Compound & Symmetry & Case & Method & Pourbaix decomposition energy at pH 7 and 0.65 V [eV atom⁻¹] & Fraction of atoms, not counting oxygen and hydrogen, that pass into solution or the gas phase at pH 7 and a potential of 0.65 V [%] & Volume of oxygen-bearing solid decomposition products relative to the original volume at 0.65 V and pH 7 \\
\hline
PtAgBi2 & P-3m1 & pH: 7 & a Pourbaix diagram (r2SCAN+rVV10, with tabulated energies of ions and oxides) & 0.31 & 50 & 0.0 \\